Calculated properties

* orthorhombic NbZrSi2 (space group Pmmm): RPBE volume 17.3 Å³/atom
* MoCr2Si6 (space group C222): SevenNet-l3i5 (machine-learned potential) volume 12.5 Å³/atom
* 2H-AlN, (10-10)-plane biaxial strain: -2.4%: DFT-PBEsol volume 10.1 Å³/atom; vs experimental value: unstrained AlN (P63mc): volume 10.43 Å³/atom (diffraction)
* InGa3Se3S (space group P3m1), +1.5% uniaxial strain along [1-100]: vdW-DF2 volume 29.2 Å³/atom
* trigonal Ge2SiC (space group P3m1): DFT (LDA) volume 17.2 Å³/atom
* Si2GeO6 (space group C2), -1.5% uniaxial strain along [100]: DFT-PBE volume 13.5 Å³/atom
* cubic Ti2MgO4 (space group Fd-3m), (001)-plane biaxial strain: +2%: DFT-PBEsol (remark: doubtful) volume 10.8 Å³/atom
* tetragonal SnTiCa2O6 (space group P4/mmm): DFT-PBEsol volume 12.2 Å³/atom
* trigonal NbZrHfN3 (space group P3m1): PET-MAD-S 1.6 (machine-learned potential) volume 11.6 Å³/atom
* monoclinic GaAuBr4 (space group C2/m): DFT (LDA) volume 25.1 Å³/atom
* monoclinic LiNiSe2S2 (space group P2/m): PET-OMat-S (machine-learned potential) volume 18.2 Å³/atom
* Co3NiSi8 (space group Cmmm), at 5 GPa: DFT-PBEsol volume 12.3 Å³/atom
* tetragonal BiAgO2 (space group P4mm), external pressure of 6 GPa: DFT-PBEsol volume 13.8 Å³/atom
* B1 PbS, (001)-plane biaxial strain: +0.5%: DFT (LDA) volume 24.7 Å³/atom; vs experimental value: unstrained PbS (Fm-3m): volume 25.91 Å³/atom (150 K, diffraction)
* triclinic Ga4Al2P3As3 (space group P1), under uniaxial strain of -1% in the [010] direction: DFT-r2SCAN volume 21.4 Å³/atom
* orthorhombic Ga3Fe2LiO8 (space group Pmna): PBE+U volume 10.5 Å³/atom
* As5SbSe4Te5 (space group Cm): MACE-MPA-0 (machine-learned potential) volume 29.5 Å³/atom
* PbGe3 (space group P63mc): DFT-PBE volume 28.4 Å³/atom
* WMoS4 (space group Pmma), at 4 GPa: GFN1-xTB (tight binding) volume 16.3 Å³/atom
* orthorhombic SnCoCu2Se4 (space group Fmm2), external pressure of 4.5 GPa: DFT-PBEsol volume 20.6 Å³/atom; vs experimental value: SnCoCu2Se4 (I-42m) at ambient pressure: volume 22.72 Å³/atom (diffraction)
* tetragonal TiZr3N4 (space group I4/mmm): DFT-r2SCAN volume 11.5 Å³/atom
* PbSi3C2Ge2 (space group P3m1): rev-vdW-DF2 volume 16.5 Å³/atom
* Au (space group Fm-3m): r2SCAN+D3(BJ) volume 17.3 Å³/atom; vs experimental value: volume 16.88 Å³/atom (293 K, diffraction)
* rock-salt GeS (space group Fm-3m): PET-OMat-S (machine-learned potential) volume 20.1 Å³/atom; vs experimental value: GeS (Pnma): volume 20.48 Å³/atom (diffraction)